DFT results

Q: What does HSE06 give for the (010) surface of OsBiSe (P21/c) (6.4 Å film)?
A: The calculated smallest direct gap is 0.681 eV.

Q: What does LDA give for the (100) surface of ZnIn2SnSb4 (I-42m) (16.0 Å film)?
A: The calculated smallest direct gap is 0.397 eV.

Q: What does HSE06 give for the Rb2NaZrOF5(100) surface (I4mm) (d_slab = 6.1 Å)?
A: The calculated smallest direct gap is 5.725 eV.

Q: What does HSE06 give for ordered Sn0.25Si0.25Ge0.5 (Imm2)?
A: The calculated smallest direct gap is 0.270 eV.

Task: estimate the SG4 result for the CsClF6(11-20) surface (R-3m) (d_slab = 14.3 Å).
Answer: calculated smallest direct gap 2.946 eV

Task: estimate the LDA result for Sn3Se2S4 (P-1).
Answer: calculated smallest direct gap 1.056 eV

Task: estimate the HSE06 result for RuSbAs (P21/c).
Answer: calculated smallest direct gap 1.111 eV and direction-averaged hole mass mh (harmonic mean) 0.464 m0

Q: What does HSE06+D3 give for a nanosheet of Ga2Se5 (C2/m) (1-layer-thick film)?
A: The calculated smallest direct gap is 2.549 eV.

Task: estimate the HSE06 result for Sc2TiO5 (Cmcm).
Answer: calculated smallest direct gap 5.095 eV

Q: What does PBEsol give for the LaCu2InO4(11-20) surface (P-3m1) (d_slab = 9.0 Å)?
A: The calculated smallest direct gap is 0.614 eV.

Q: What does HSE06 give for the (11-20) surface of KAuCl2 (P63/mmc) (7.4 Å film)?
A: The calculated smallest direct gap is 4.819 eV.

Task: estimate the HSE03 result for the MgCd2Zn2Se5(11-20) surface (R3m) (d_slab = 8.3 Å).
Answer: calculated smallest direct gap 2.464 eV

Task: estimate the HSE06 result for the KTlO2(11-20) surface (R-3m) (d_slab = 6.9 Å).
Answer: calculated smallest direct gap 2.913 eV

Q: What does PBEsol give for the BeZn4Se3Te2(100) surface (Imm2) (d_slab = 4.0 Å)?
A: The calculated smallest direct gap is 2.089 eV.

Task: estimate the PBEsol result for the LaPtSbO6(11-20) surface (P312) (d_slab = 7.9 Å).
Answer: calculated smallest direct gap 0.687 eV

Task: estimate the N12-SX result for the Ga2AlP2Sb(010) surface (Cm) (d_slab = 4.0 Å).
Answer: calculated smallest direct gap 2.549 eV

Q: What does sX-LDA give for BeCu2Br4 (I-42m)?
A: The calculated smallest direct gap is 4.020 eV.

Q: What does PBEsol give for the Cs2PdSb2(010) surface (Cmcm) (d_slab = 15.1 Å)?
A: The calculated smallest direct gap is 0.991 eV.

Q: What does vdW-DF give for YBO2Se (Cmc21)?
A: The calculated smallest direct gap is 2.860 eV.

Task: estimate the HSE06 result for Cs2PbF2Cl2 (I4/mmm).
Answer: calculated smallest direct gap 4.447 eV and direction-averaged hole mass mh (harmonic mean) 0.696 m0

Task: estimate the r2SCAN result for the RbKNaSb(110) surface (F-43m) (d_slab = 14.4 Å).
Answer: calculated smallest direct gap 0.737 eV

Q: What does HISS give for the Rb2AgRhCl6(11-20) surface (P-3m1) (d_slab = 10.4 Å)?
A: The calculated smallest direct gap is 3.342 eV.

Q: What does HISS give for the In2AlN3(11-20) surface (P-3m1) (d_slab = 7.9 Å)?
A: The calculated smallest direct gap is 0.416 eV.

Q: What does PBEsol give for a nanosheet of GeI2 (R-3m) (1-layer-thick film)?
A: The calculated smallest direct gap is 2.481 eV.
Experiment gives bulk GeI2 (P-3m1) a band gap of 2.59 eV (optical measurement).

Task: estimate the LDA result for Mg2ZnO3 (Cmmm).
Answer: calculated smallest direct gap 3.320 eV

Q: What does GW (G₀W₀@r²SCAN) give for the B4CO4(110) surface (I-4) (d_slab = 8.1 Å)?
A: The calculated smallest direct gap is 7.834 eV.

Task: estimate the GW (G₀W₀@r²SCAN) result for a nanosheet of Pd3V2S8 (P-3m1) (1-layer-thick film).
Answer: calculated smallest direct gap 3.567 eV

Task: estimate the HSE06 result for wurtzite MgS.
Answer: calculated smallest direct gap 4.543 eV

Task: estimate the HSE06 result for the In6P5As(100) surface (C2) (d_slab = 18.8 Å).
Answer: calculated smallest direct gap 1.492 eV

Task: estimate the PBEsol result for the CsPbAs(010) surface (R3m) (d_slab = 19.6 Å).
Answer: calculated smallest direct gap 0.637 eV

Task: estimate the PBEsol result for the W2RuSe4(001) surface (P-1) (d_slab = 13.4 Å).
Answer: calculated smallest direct gap 0.417 eV

Task: estimate the HSE06 result for a film with its surfaces parallel to the (110) planes of MgF2 (around 10 angstroms thick, outermost fluorine swapped out for chlorine).
Answer: calculated smallest direct gap 4.213 eV